First-principles data

SnS (P212121); SevenNet-0 (machine-learned potential); V/N: 26.0 Å³ per atom; vs experimental value: SnS (Pnma): volume = 24.31 Å³/atom (diffraction)
BaGaSb3Sn (P2_1/m); DFT (r2SCAN); V/N: 33.6 Å³ per atom
W2ReS3Se3 (Cm); r²SCAN+D3(BJ); V/N: 19.2 Å³ per atom
HfRh3In2 (Cmmm); DFT (r2SCAN); V/N: 16.7 Å³ per atom
NiPd5 (P4/mmm); EAM (force field); V/N: 14.2 Å³ per atom
CoV5 (Cmmm); MEAM (force field); V/N: 13.1 Å³ per atom
B4CNbZr5 (C2/m); hybrid DFT (HSE06); V/N: 14.8 Å³ per atom
BaGeS4Sr (P2_1/m); PET-OMat-S (machine-learned potential); V/N: 27.5 Å³ per atom
C40 TiSi2 (P6222); DFT (LDA); V/N: 13.5 Å³ per atom; vs experimental value: TiSi2 (Fddd): volume = 14.14 Å³/atom (diffraction)
Sr2MgSb2 (Cmc21); PET-MAD-S 1.6 (machine-learned potential); V/N: 34.1 Å³ per atom
TaCu5 (P4/mmm); DFT (PBEsol); V/N: 12.4 Å³ per atom
tin dioxide (SnO2) (Fd-3m); DFT (r2SCAN); V/N: 14.9 Å³ per atom; vs experimental value: SnO2 (P42/mnm): volume = 11.97 Å³/atom (diffraction)